DFT results

| compound | symmetry | experimental value | theory | remark | calculated VBM–CBM gap [eV] |
|---|---|---|---|---|---|
| Tm2O2Se (thulium oxyselenide) | #164 | - | HSE06 | 4f levels left out | 3.08 |
| Ca2P2S6 | #14 | - | HSE06 | - | 4.23 |
| WO2Cl2 (tungsten(VI) dichloride dioxide) | #44 | WO2Cl2 (Cc): band gap 2.8 eV (UV-vis diffuse reflectance) | HSE06 | - | 2.89 |
| Mg2TaN3 | #71 | - | r2SCAN | - | 0.72 |
| KOCN (potassium cyanate) | #46 | - | HSE06 | - | 6.36 |
| SbAsO4 | #62 | - | HSE06 | - | 4.74 |
| BaPO3 | #150 | - | HSE06 | - | 6.47 |
| MgCuAl3Sb4 | #215 | - | HSE06 | - | 0.39 |
| Li2ZrP2 | #164 | - | HSE06 | - | 0.08 |
| α-lithium magnesium nitride | #216 | LiMgN (alloy, Fm-3m): band gap 3.3 eV | vdW-DF3-opt2 | - | 2.50 |
| H4BN | #38 | - | HSE06 | - | 6.39 |
| CsRbPtC2 | #164 | - | HSE06 | - | 1.87 |